compound, symmetry, system, functional, remark, result, experiment
GeTe, -, "(11-20)-oriented film, about 13 Å thick", rev-vdW-DF2, -, ionisation energy 4.96 eV, -
CoNiGe2, Pmc21, "(010) surface, 11.9 Å film", DFT-PBE, -, surface energy per unit area 1.78 J/m^2, -
orthorhombic ZnGeN2, Pna21, "(100) surface, 8.3 Å film", HSE06@PBE, -, CBM depth below vacuum 4.21 eV, -
graphite (C), "P6_3/mmc, #194", "two-dimensional (2D) nanosheet, 5 layers", DFT-r2SCAN, -, work function φ 4.31 eV, "C (graphene, P63/mmc): work function = 4.6 eV (monolayer)"
In2Ga, Fmmm, "(010) surface, 11.9 Å film", DFT-PBEsol, -, average nearest-neighbor distance ⟨dNN⟩ 2.992 Å; vertical distance between the film's topmost and bottommost nuclei 9.558 Å; smallest interatomic separation 2.940 Å, -
CuAl3, C2/m, "(010) surface, 5.6 Å film", DFT-PBEsol, "doubtful: the k-mesh, or the interpolation on it, may be too coarse", density of states N(E) averaged over approximately EF ± 0.2 eV 0.398 states/eV per atom, -
MgZnS2, P-4m2, -, PBE+D3, -, alloy formation enthalpy from the F-43m parent compounds ZnS and MgS 10.03 meV/atom, -
InAlN2, -, "(11-20) film, about 8 Å thick (on the ordered crystal's own axes), with Y for the outermost In", DFT-HSE06, -, ionisation energy 4.25 eV, -
hafnium oxide (HfO2), "P4_2/nmc, #137", -, DFT-r2SCAN, -, calculated smallest direct gap 5.175 eV, HfO2 (phase not stated): smallest direct gap = 5.9 eV
chromium phosphide (CrP), -, "(100)-oriented film, about 8 Å thick, with Sb for the outermost P", DFT-PBEsol, doubtful, magnetic moment 0.11 μB/atom, -
yttrium scandium indium nitride (YScIn2N4), "R-3m, #166", "(11-20) facet, 6.7 Å film", DFT-PBEsol, -, average nearest-neighbor distance ⟨dNN⟩ 2.166 Å; vertical distance between the film's topmost and bottommost nuclei 5.125 Å; smallest interatomic separation 2.065 Å, -
Al2GaAsSb2 (010) surface, "Imm2, #44", 6.4 Å film, rSCAN, -, ionisation energy 5.23 eV, -